Computed values

Crystal, Symmetry, Case, Functional, Remark, Result, measured
Na6O2BrCl, "Fm-3m, No. 225", "Se_Br defect, 1 of 4 replaced", r²SCAN, -, lattice constant a 8.988 Å; mean distance from the doped site to its 12 nearest neighbours 3.099 Å; change in volume per atom -0.122 %, -
ZrPdNi2Si4, "Pm, No. 6", -, PET-OMat-S (machine-learned potential), -, formation energy -0.46 eV per atom, -
Na2Li2TeSe (11-20), "R3m, No. 160", film 4.7 angstroms in thickness, PBEsol+D3(BJ), doubtful: it includes the strain energy of another functional's geometry, surface energy 0.43 J/m², -
Ta3Nb3C2N4, "Cm, No. 8", -, GGA-PBEsol, -, lattice constant a 12.09 Å; lattice constant b 2.997 Å; lattice constant c 7.517 Å; β of the conventional cell 111.1 °, -
InAl2Sb3 (11-20), "P3m1, No. 156", film 6.7 angstroms in thickness, GGA-PBE, -, ionization potential 4.83 eV, -
Fe2Ni3, R-3m, -, GGA-PBEsol, -, formation energy -0.01 eV per atom, -
Cr2NCl, P3m1, "(11-20) surface, 7.8 Å film", GGA-PBE, doubtful: it includes the strain energy of another functional's geometry, surface energy 0.64 J/m², -
GaAl6 (100), "C2/m, No. 12", film 14.1 angstroms in thickness, GGA-PBEsol, -, calculated band gap 0.00 eV, -
AlNbO4, "Pbcn, No. 60", -, MACE-MPA-0 (machine-learned potential), -, lowest optical phonon at the zone centre (negative if imaginary) 68.59 cm⁻¹, -
fcc Fe, -, -, GGA-PBE, not the ground state, net magnetic moment 1.02 μB per atom, "Fe (fcc, Fm-3m): saturation moment per atom 2.5 μB (film, metastable fcc, epitaxial, high-spin, lattice constant 3.65 A)"
C54 TiGe2 (100), "Fddd, No. 70", film 7.5 angstroms in thickness, PET-MAD-S 1.6 (machine-learned potential), -, surface energy 1.58 J/m², -
2H-WS2, -, "sheet, 2-layer-thick film", DFT-LDA, -, calculated band gap 1.33 eV, WS2 (P63/mmc): optical gap 2.1 eV (monolayer)
δ′-NbN, "P63/mmc, No. 194", "V_N× defect, 36-atom supercell", r²SCAN, -, density of states within about 0.4 eV of the Fermi level 0.250 states/eV per atom, -
MgLa2TiO6, P21/c, -, GGA-PBEsol, -, lattice constant a 5.529 Å; lattice constant b 5.578 Å; lattice constant c 9.574 Å; density 6.136 g/cm³; mean distance to the nearest neighbour 2.053 Å; β of the conventional cell 125.2 °, "a = 5.564 Å (powder XRD, on the paper's own axes)"
ordered Hf0.2Ti0.8N, "R-3m, No. 166", "W_Hf defect, 1 of 4 replaced", GGA-PBE, -, substitution energy 3.10 eV, -
Ta2NbGe6 (001), "C222, No. 21", film 6.8 angstroms in thickness, GGA-PBE, -, surface energy 1.81 J/m², -
cinnabar-type HgSe (10-10), -, film 6.1 angstroms in thickness, PET-MAD-S 1.6 (machine-learned potential), -, surface energy 0.35 J/m², -
HfTa4C5, "R-3m, No. 166", "N_C defect (site 1 of 3), 1 of 20 replaced", r²SCAN+SOC, -, density of states within about 0.4 eV of the Fermi level 0.271 states/eV per atom, -
ordered Cs0.5Rb0.5Cl (110), "P4/mmm, No. 123", film 13.5 angstroms in thickness, PBE+D3(BJ), -, ionization potential 5.74 eV, -
Al5PAs2Sb2, Cm, "neutral Al vacancy (next to 1 As, 1 P and 2 Sb), 30-atom cell", GGA-PBE, -, mean outward shift of the defect site's first shell of neighbours -0.251 Å; largest shift of a host atom 0.433 Å, -
TaMoC2, P-6m2, "(11-20) surface, 4.4 Å film", GGA-PBEsol, -, surface energy 3.36 J/m², -
CoAu, "P4/mmm, No. 123", -, GGA-PBE, -, density of states within about 0.2 eV of the Fermi level 1.180 states/eV per atom; mean Fermi velocity 3.007 10⁵ m/s; spin polarisation near the Fermi level -72.63 %; largest spin moment on one atom 1.810 μB, -
PtPdSi2, Pmn21, "(100) surface, 7.1 Å film", MACE-MPA-0 (machine-learned potential), -, surface energy 1.43 J/m², -
In5P3Bi2 (100), "I-4m2, No. 119", film 6.6 angstroms in thickness, GGA-PBEsol, -, surface energy 0.48 J/m², -